monoclinic NiAl2S4 in C2/m; r2SCAN; bulk elastic modulus 87 GPa
rhombohedral Cd4Be3S6Se in R3m; PET-OMat-S+D3(BJ) (machine-learned potential); bulk elastic modulus 65 GPa
RuBi2AlO6 in R-3; PBEsol; bulk elastic modulus 160 GPa
HgMg3S3Te in R3m; PET-OMat-S (machine-learned potential); bulk elastic modulus 46 GPa
monoclinic Ca3Hg2As4 in C2/m; PBEsol; bulk elastic modulus 50 GPa
HgB2C8N8 in P-3m1, on the lattice of ZnB2C8N8; r²SCAN+D3(BJ); bulk elastic modulus 32 GPa
zinc metasilicate ilmenite; PET-OMat-S (machine-learned potential); bulk elastic modulus 182 GPa; vs experiment: bulk modulus = 216 GPa (powder, static compression to 12 GPa)
rhombohedral Ga13C2 in R-3m; PET-OMat-S (machine-learned potential); bulk elastic modulus 58 GPa
cubic Ag3Cd in Pm-3m, at the lattice parameters of Ag3In; r2SCAN; bulk elastic modulus 84 GPa
monoclinic InGa4As5 in Cm; GFN1-xTB (tight binding); bulk elastic modulus 59 GPa
Fe3AlSn2 in P6/mmm; PBEsol; bulk elastic modulus 132 GPa
1T-titanium(IV) selenide, under 0.5 GPa pressure; HSE06+D3(BJ); bulk elastic modulus 50 GPa
rhombohedral NiAgCu5 in R3m; SevenNet-l3i5 (machine-learned potential); bulk elastic modulus 135 GPa
VRe7 in P4/mmm, on the lattice of VW7; PET-OMat-S (machine-learned potential); bulk elastic modulus 250 GPa
Nb2Ni5Al in Pmmm; PET-OMat-S (machine-learned potential) (remark: doubtful: it relaxed to a cell whose proportions differ from the given one's by over 8%); bulk elastic modulus 182 GPa
orthorhombic Ta2Nb3Ag in Cmmm; r2SCAN; bulk elastic modulus 177 GPa